Calculated properties

compound  symmetry  case  theory  result  experiment
GeSi3O8  C2/m  -  DFT-PBE  lattice constant a 8.583 Å; lattice constant b 5.495 Å; lattice constant c 4.303 Å; density 4.661 g/cm³; mean distance to the nearest neighbour 1.787 Å; β of the conventional cell 90.50 °  -
PbSnSSe  Amm2  at 4 GPa  DFT (r2SCAN)  lattice constant a 4.180 Å; lattice constant b 4.126 Å; lattice constant c 11.43 Å; density 7.362 g/cm³; mean distance to the nearest neighbour 2.689 Å; shortest distance from Pb to its first shell of neighbours 2.754 Å  -
ordered Zr$_{0.75}$Hf$_{0.25}$O$_{2}$  #123  -  DFT (r2SCAN)  lattice constant a 3.593 Å; lattice constant c 10.16 Å; density 7.342 g/cm³; mean distance to the nearest neighbour 2.199 Å; shortest distance from Hf to its first shell of neighbours 2.194 Å; longest distance from Hf to its first shell of neighbours 2.194 Å  -
Zr$_{2}$N$_{2}$O  #139  4.5 GPa  DFT-PBEsol  lattice constant a 3.946 Å; lattice constant c 10.97 Å; density 4.403 g/cm³; mean distance to the nearest neighbour 2.018 Å; mean distance from the Zr site to its 5 nearest neighbours 2.092 Å  -
CsKO  #216  -  DFT (LDA)  lattice constant a 6.594 Å; density 4.356 g/cm³; mean distance to the nearest neighbour 2.855 Å; shortest distance from O to its first shell of neighbours 2.855 Å; longest distance from O to its first shell of neighbours 2.855 Å  -
KMgSb  P4/nmm  -  DFT (LDA)  lattice constant a 4.720 Å; lattice constant c 8.055 Å; density 3.426 g/cm³; mean distance to the nearest neighbour 3.102 Å; shortest distance from Mg to its first shell of neighbours 2.884 Å; longest distance from Mg to its first shell of neighbours 2.884 Å  a = 4.812, c = 8.202 Å (diffraction)
Sr$_{2}$Cu$_{3}$O$_{4}$Br$_{2}$  #139  -  DFT-PBEsol  lattice constant a 5.449 Å; lattice constant c 13.36 Å; density 4.936 g/cm³; mean distance to the nearest neighbour 2.273 Å  a = 5.489, c = 13.306 Å (diffraction)
TaW$_{2}$N$_{3}$  #12  7.5 GPa  DFT-PBE  lattice constant a 5.407 Å; lattice constant b 9.352 Å; lattice constant c 5.183 Å; density 15.80 g/cm³; mean distance to the nearest neighbour 2.145 Å; mean distance from the W site to its 6 nearest neighbours 2.206 Å  -
InB$_{7}$N$_{8}$  #35  -  rev-vdW-DF2  lattice constant a 5.327 Å; lattice constant b 12.81 Å; lattice constant c 4.582 Å; density 3.213 g/cm³; mean distance to the nearest neighbour 1.495 Å  -
ordered Al$_{0.5}$Ga$_{1.5}$O$_{3}$  #146  (0001) plane strained biaxially by +1%  DFT-PBE  lattice constant a 5.045 Å; lattice constant c 13.41 Å; density 5.598 g/cm³; mean distance to the nearest neighbour 1.937 Å; shortest distance from Al to its first shell of neighbours 1.909 Å; longest distance from Al to its first shell of neighbours 1.994 Å  -
Si$_{5}$C$_{3}$Ge$_{2}$  #156  -  DFT-PBE  lattice constant a 3.083 Å; lattice constant c 16.82 Å; density 3.859 g/cm³; mean distance to the nearest neighbour 2.103 Å  -
HfZrBi2Br2  -  sheet  DFT-PBE  lattice constant a 3.389 Å; lattice constant b 6.960 Å; mean distance to the nearest neighbour 2.847 Å; height between the outermost atoms 4.292 Å; shortest distance from Br to its first shell of neighbours 2.756 Å; longest distance from Br to its first shell of neighbours 2.756 Å  -